Computed values

trigonal Ga4Se3S (#156) by GW (G0W0 from PBEsol) → computed band gap 1.68 eV
trigonal Sn8C7Ge (#156), (0001) biaxial strain, ε = +1.6% by DFT (PBE) → computed band gap 0.00 eV
trigonal Cd2SSe (#156) by revTPSS → computed band gap 0.91 eV
tetragonal CdZnS2 (#115), (001)-plane biaxial strain: +2.25%, cell clamped out of plane by HSE06@PBE → computed band gap 2.38 eV
tetragonal La2ScAlO6 (#123), external pressure of 7.5 GPa by HSE03 → computed band gap 4.15 eV
zinc-blende ZnS (F-43m), +0.5% uniaxial strain along [110] by GW (G0W0 from PBE) → computed band gap 3.10 eV; vs observed: unstrained ZnS (sphalerite, F-43m): band gap = 3.6 eV
Pb3ZrTi2O9 (P4mm) by HSE06 hybrid DFT → computed band gap 2.88 eV
GaAl3O6 (R3) by HSE06@PBE → computed band gap 6.68 eV; vs observed: GaAl3O6 (alloy, R-3c): band gap = 7.88 eV (film, XPS energy-loss onset)
tetragonal WSeO6 (#123), external pressure of 3 GPa by DFT (PBE) → computed band gap 0.00 eV
RuCo3N (C2) by DFT (PBE) → computed band gap 0.00 eV
wurtzite AlN (P63mc), +1.6% uniaxial strain along [0001] by HSE06 hybrid DFT → computed band gap 5.35 eV; vs observed: unstrained AlN (hexagonal, P63mc): band gap = 6.0 eV
orthorhombic Tl2Ga2SeTe3 (#42), (100) biaxial strain, ε = +2% by HSE06 hybrid DFT → computed band gap 0.79 eV
Ru5Pt (P-6m2) by DFT-LDA → computed band gap 0.00 eV
hexagonal YCo3B2 (#191), (0001) biaxial strain, ε = +1% by revPBE → computed band gap 0.00 eV; vs observed: unstrained YCo3B2 (P6/mmm): band gap = 0 eV (a metal, no gap)
SnSe (tin(II) selenide), nanosheet by HSE06 hybrid DFT → computed band gap 1.44 eV
monoclinic Mo4S6SeTe (#6) by HSE06@PBE → computed band gap 1.00 eV
Bi2Sb4Se6Te3, sheet, +1.2% biaxial strain in its plane by HSE06@PBE → computed band gap 1.13 eV
trigonal HfSiC2 (#156), (11-20) biaxial strain, ε = -0.5% by HSE06 hybrid DFT → computed band gap 1.57 eV
BaSrTi2O6 (P4/mmm) by SCAN → computed band gap 2.22 eV; vs observed: BaSrTi2O6 (alloy, Pm-3m): band gap = 3.46 eV (film, optical absorption edge)
YAH (yttrium orthoaluminate) by GW (G0W0 from PBE) → computed band gap 5.57 eV
ScVAlAs (Pm), +2.25% shear strain between [100] and [010] by DFT (PBE) → computed band gap 0.00 eV
TaSnSe4, nanosheet, biaxial in-plane strain ε = -1% by AM05 → computed band gap 0.00 eV
SnO (stannous oxide), nanosheet, with the lattice vectors of PbO by DFT (PBE) → computed band gap 2.57 eV
tetragonal MoCu (#129) by SCAN → computed band gap 0.00 eV
TiSiC2 (P63mc) by r2SCAN meta-GGA → computed band gap 1.19 eV
rhombohedral MgCdTe2 (#160) by PBE+D3(BJ) → computed band gap 1.16 eV
tetragonal W (tungsten) (#139) by DFT-LDA → computed band gap 0.00 eV; vs observed: W (Im-3m): band gap = 0 eV (a metal, no gap)
trigonal Ga2AlAs3 (#156) by GW (G0W0 from PBE) → computed band gap 1.20 eV
tetragonal HfZrO4 (HZO) (#115), (001) biaxial strain, ε = -1% by GW (G0W0 from PBE) → computed band gap 6.00 eV
brucite MgH2O2 (#164), under +2.25% shear between [0001] and [1-100] by rev-vdW-DF2 → computed band gap 4.28 eV
tetragonal Ba3ZrTi2O9 (#123) by HSE06 hybrid DFT → computed band gap 3.14 eV
rhombohedral Li4Au2InSn (#160) by revPBE → computed band gap 0.00 eV